Calculated properties

Q: What does SevenNet-l3i5 (machine-learned potential) give for Sc3AlO6 in R3, rhombohedral (remark: without LO-TO splitting)?
A: The highest Γ-point phonon frequency is 645 cm-1.

Q: What does MACE-MPA-0 (machine-learned potential) give for Au2AgSn in Amm2, orthorhombic (remark: without LO-TO splitting)?
A: The highest Γ-point phonon frequency is 124 cm-1.

Q: What does PET-OMat-S (machine-learned potential) give for PtAgCuAl in Pmmm, orthorhombic (remark: without LO-TO splitting)?
A: The highest Γ-point phonon frequency is 237 cm-1.

Q: What does PBEsol give for NbFe3 in Fm-3m (remark: without LO-TO splitting)?
A: The highest Γ-point phonon frequency is 250 cm-1.

Q: What does PBEsol give for Pb2SnTiO6 in Amm2, orthorhombic (remark: without LO-TO splitting)?
A: The highest Γ-point phonon frequency is 770 cm-1.

Q: What does r2SCAN give for MgZnO2 in R3m, rhombohedral (+1.2% biaxial strain in the (0001) plane) (remark: without LO-TO splitting)?
A: The highest Γ-point phonon frequency is 547 cm-1.

Task: estimate the PBEsol result for Sc3AlN4 in Cmmm, orthorhombic (+1.6% biaxial strain in the (001) plane, other dimensions held) (remark: without LO-TO splitting).
Answer: highest Γ-point phonon frequency 667 cm-1

Q: What does PET-OMAD-S+D3(BJ) (machine-learned potential) give for WMoS4 in P-6m2 (+2% biaxial strain in the (0001) plane) (remark: without LO-TO splitting)?
A: The highest Γ-point phonon frequency is 453 cm-1.

Q: What does PBEsol give for YGaN2 in P3m1, trigonal (remark: without LO-TO splitting)?
A: The highest Γ-point phonon frequency is 630 cm-1.

Task: estimate the PET-OMAD-S (machine-learned potential) result for Ti3W3Zn4 in Amm2, orthorhombic (remark: without LO-TO splitting).
Answer: highest Γ-point phonon frequency 359 cm-1

Q: What does PBE give for Sr2PbSnO6 in I4/m, tetragonal (remark: without LO-TO splitting)?
A: The highest Γ-point phonon frequency is 646 cm-1.

Q: What does PBE give for rhombohedral KNbO3 (-1% uniaxial strain along [0001]) (remark: without LO-TO splitting)?
A: The highest Γ-point phonon frequency is 577 cm-1.
Experiment gives unstrained KNbO3 (R3m) a highest zone-centre phonon of 600 cm⁻¹ (A1(TO) frequency).

Task: estimate the r2SCAN result for ZrSiGe2 in P-4m2 (remark: without LO-TO splitting).
Answer: highest Γ-point phonon frequency 329 cm-1

Task: estimate the PET-MAD-S 1.6 (machine-learned potential) result for GaSn in P63/mmc (remark: without LO-TO splitting).
Answer: highest Γ-point phonon frequency 159 cm-1

Q: What does MACE-MPA-0 (machine-learned potential) give for SnHfSi2O8 in Cmmm, orthorhombic (remark: without LO-TO splitting)?
A: The highest Γ-point phonon frequency is 842 cm-1.

Task: estimate the PET-MAD-S 1.6 (machine-learned potential) result for MoSiC2 in P63mc, hexagonal (remark: without LO-TO splitting).
Answer: highest Γ-point phonon frequency 767 cm-1